Simulation summary

Compound  Space group  Case  Functional  Remark  Result  lab value
O4VZr  No. 12  -  r²SCAN+U  -  density 4.34 g/cm³; energy above competing phases 56 meV/atom  -
SbSc3Te2  No. 164  -  phonons alone in PBEsol, at 300 K  -  mean free path of electrons at 300 K 3.8 nm  -
Cd3Sr4Tl  No. 139  -  PBEsol  -  resistivity at 300 K 32.6 μΩ cm  -
Co2Mn3O8  Pmn21  (012) surface  r2SCAN  may be polar  surface energy 1.27 J/m2  -
Ge3N4  No. 159  -  TASK  -  calculated excess of the least direct gap over the band gap in TASK 0.05 eV  -
Fe2GeO5  No. 58  -  r²SCAN+U  -  magnetic moment 0.00 μB/atom  -
Hg2Te3Zn  No. 9  -  the Wannier-Mott model (on r²SCAN's masses and permittivity)  by the Wannier-Mott model  calculated binding energy of the exciton that the optical gap counts 0.00 eV  -
As3LaZn3  No. 62  -  r²SCAN+rVV10  -  volume 21.1 Å³/atom  volume = 21.41 Å³/atom (296 K, diffraction)
LuMnSi  No. 62  -  r²SCAN+rVV10  -  density 8.04 g/cm³; energy above competing phases -30 meV/atom; cohesive energy 4.95 eV/atom; states at Fermi level 0.69 per eV per atom  -
Cu2HgSiSeS3  Pmn21  -  HSE06  -  magnetic moment 0.00 μB/atom  -
Na2PdS2  Cmc21  -  r2SCAN  -  electronic permittivity by r2SCAN 6.15  -
Bi2LaRh  No. 129  (001) surface plane  r²SCAN+rVV10  -  surface energy 0.90 J/m2  -
RhSSb  No. 198  -  a thermal average over PBEsol's bands (fitted to HSE06's, with spin-orbit coupling)  -  electrons' conductivity mass on HSE06's bands 2.109 mₑ; holes' conductivity mass on HSE06's bands 0.404 mₑ  -
LaO12Sc4Y3  No. 6  -  HSE06  -  lattice thermal conductivity along a at 300 K by the Boltzmann equation in HSE06 2.79 W/(m K); lattice thermal conductivity along b at 300 K by the Boltzmann equation in HSE06 2.46 W/(m K); lattice thermal conductivity along c at 300 K by the Boltzmann equation in HSE06 2.94 W/(m K); free path beyond which half of the heat is carried at 300 K by the Boltzmann equation in HSE06 30.0 nm; mean lattice thermal conductivity with one isotope of each element at 300 K by the Boltzmann equation in HSE06 2.73 W/(m K); share of the heat-carrying phonons' scattering that is by four-phonon collisions at 300 K by the Boltzmann equation in HSE06 14.5 %  -
Ge2Ni3Sr  No. 194  -  r2SCAN  -  formation energy -0.46 eV/atom  -
AlVO3  R-3  temperature: 300  HSE06  without scattering by spins  lattice thermal conductivity in its best direction at 300 K by the Boltzmann equation in HSE06 22.93 W/(m K); mean lattice thermal conductivity with one isotope of each element at 300 K by the Boltzmann equation in HSE06 21.61 W/(m K); lattice thermal conductivity along a at 300 K by the Boltzmann equation in HSE06 20.76 W/(m K); lattice thermal conductivity along b at 300 K by the Boltzmann equation in HSE06 20.88 W/(m K); lattice thermal conductivity along c at 300 K by the Boltzmann equation in HSE06 22.48 W/(m K)  -